r2SCAN meta-GGA gives EuAu3 in #63 an E_form of -0.68 eV per atom.
r2SCAN meta-GGA gives LuScZrO5 in #9 an average volume per atom of 13.1 Å3/atom.
r2SCAN meta-GGA predicts that Ca2Co2GaC in Immm has an E_form of -0.19 eV per atom.
r2SCAN+rVV10 predicts that Li7SbTe2 in #63 has an E_form of -0.98 eV per atom.
HSE06 hybrid DFT predicts that TlIF6 in #146 has a calculated band gap of 5.23 eV.
DFT (PBE) predicts that MnVOF4 in #9 has a magnetic moment of 0.00 μ_B/atom.
r2SCAN meta-GGA predicts that Be2P3O6F7 in R32 has a high-frequency dielectric constant ε_∞ (r2SCAN) of 1.63.
Experiment gives NaSbO3 (R-3) a volume of 12.92 Å³/atom (diffraction). DFT (PBEsol) gives sodium antimonate in #167 (compare: structure) a V_PBEsol of 11.59 Å3/atom and a PBEsol formation energy of -1.586 eV per atom.
r2SCAN+U gives K2CrCl4F in P4/mmm an average volume per atom of 25.3 Å3/atom.
r2SCAN meta-GGA predicts that ThFe2Be2 in #69 has a magnetic moment of 0.79 μ_B/atom.
r2SCAN meta-GGA gives Sr2CoRuO6 in #87 a calculated E_g^dir of 0.52 eV.
HSE06 hybrid DFT gives Ba2ThO4 in #139 a calculated band gap of 4.43 eV.
r2SCAN+rVV10 gives BiMgO2Cl in Amm2 an average volume per atom of 16.9 Å3/atom.
r2SCAN meta-GGA predicts that C54 RuAl2 has an average volume per atom of 13.7 Å3/atom.
HSE06 hybrid DFT predicts that AgTeI in P41 has a calculated band gap of 1.45 eV.
r2SCAN meta-GGA gives CrReB in Ima2 a shear modulus of 189 GPa and an elastic modulus (E) of 464 GPa.
r2SCANh predicts that YHS in #187 has an average volume per atom of 15.1 Å3/atom.
r2SCAN meta-GGA gives tantalum dioxyfluoride in #152 an E_form of -3.28 eV per atom.
r2SCAN+U predicts that PdMoF7 in Imma has an average volume per atom of 16.6 Å3/atom.
r2SCAN meta-GGA gives Sr2AuH3 in #164 an average volume per atom of 18.1 Å3/atom.
r2SCAN+U gives MnFeO3 in Ibca a degree of spin polarisation of a current flowing in the best direction of 0.0 %, a largest altermagnetic band splitting of 0.00 eV and an avg. altermagnetic splitting ΔE_avg of 0.000 eV.
HSE06 hybrid DFT predicts that Cs2SiSb2 in #72 has a calculated E_g^dir of 1.60 eV.
r2SCAN+rVV10 predicts that VNi8 in I4/mmm has a magnetic moment of 0.31 μ_B/atom.
r2SCAN+U gives V2O3F3 in #1 a magnetic moment of 0.00 μ_B/atom.